First-principles data

Within r2SCAN, CeAgGe (P63mc) is found to have a largest spin moment on one atom of 0.995 μB. As measured, it has an ordered moment of 1.6 μB (for Ce, neutron powder diffraction).
The (110) surface of AgCu5 (P4/mmm) (3.7 Å film) was studied in HISS (remark: doubtful: it includes the strain energy of another functional's geometry), where its surface energy equals 1.27 J/m².
Within r2SCAN, the point defect In_Sn in Ti4C2GeSn (P-6m2) (1 in 4) is found to have a substitution energy of -0.11 eV.
Within r2SCAN, the point defect Sr_Ca in Ca2Ni3GaSi4 (P-4m2) (1 in 8) is found to have a substitution energy of 0.47 eV.